Compound; Symmetry; System; expt.; Functional; Remark; Result
RuFe3C4; R3, rhombohedral; -0.75% biaxial strain in the (11-20) plane; -; PET-OMAD-S (machine-learned potential); -; "energy relative to the unstrained cell 1.575 meV/atom; mean in-plane stress, positive in tension -3.893 GPa"
ordered In0.5Al0.5P; P-4m2, tetragonal; -1% biaxial strain in the (001) plane; In0.5Al0.5P (alloy, F-43m): smallest direct gap = 2.69 eV (film, 5 K); DFT-PBEsol; -; calculated band gap 1.34 eV
fluorite-type magnesium fluoride; Fm-3m, cubic; -; MgF2 (P42/mnm): volume = 10.73 Å³/atom (diffraction); DFT (LDA); -; volume 9.5 Å³ per atom
AgSe3; P4/mmm; -; -; PBE+D4; -; lowest optical phonon at the zone centre (negative if imaginary) 23.68 cm⁻¹
HfTa2C3; Immm, orthorhombic; -; -; PET-OMAD-S (machine-learned potential); -; "shear modulus (Hill average) 162.1 GPa; Young's modulus (Hill average) 408.2 GPa"
YSc2In2N5; R3m, rhombohedral; -; -; DFT-PBE; -; volume 12.8 Å³ per atom
rock-salt LaSb; Fm-3m; -; -; PBE+D3; -; density of states within about 0.2 eV of the Fermi level 0.141 states/eV per atom
wurtzite AlN; P63mc; -; volume = 10.43 Å³/atom (diffraction); PBE+D3(BJ)-ATM; -; volume 10.4 Å³ per atom
Pb2CdSn3Te6; P4/mmm, tetragonal; -; -; DFT-PBE; without LO-TO splitting; highest zone-center phonon 121 cm⁻¹
cubic perovskite lead titanate; -; at 12 GPa; -; WC; -; hole mass (harmonic mean over directions) 0.386 m_e
silicon pyrophosphate (SiP2O7); P63/m, hexagonal; +2% biaxial strain in the (0001) plane; unstrained SiP2O7 (P21/c): volume = 11.01 Å³/atom (diffraction); DFT-PBEsol; -; volume 12.1 Å³ per atom
cesium cadmium bromide (CsCdBr3); Pm-3m, cubic; on the lattice of CsPbBr3; unstrained CsCdBr3 (hexagonal, P63/mmc): shear modulus = 4.5 GPa (G44 = G55 component); MACE-MPA-0 (machine-learned potential); -; "shear modulus (Hill average) 3.32 GPa; Young's modulus (Hill average) 8.94 GPa; elastic constant C11 10.69 GPa; elastic constant C12 9.34 GPa; elastic constant C44 8.10 GPa; Poisson's ratio (Hill average) 0.348"
ordered W0.5Mo0.5S1.5Se0.5; -; two-dimensional structure; -; DFT-PBEsol; -; formation energy -0.86 eV per atom
α-cesium lead iodide; Pm-3m, cubic; -; -; GLLB-SC; -; calculated smallest direct gap 2.568 eV
ordered Si0.5Ge2.5Sb4; Pm, monoclinic; -; -; DFT-PBE; -; "density 5.102 g/cm³; mean distance to the nearest neighbour 2.682 Å; lattice constant a 10.99 Å; lattice constant b 4.092 Å; lattice constant c 11.27 Å; β of the conventional cell 118.7 °"
indium(I) bromide (InBr); Cmcm, orthorhombic; -; -; DFT-r2SCAN; -; "shear modulus (Hill average) 8.01 GPa; Young's modulus (Hill average) 20.61 GPa"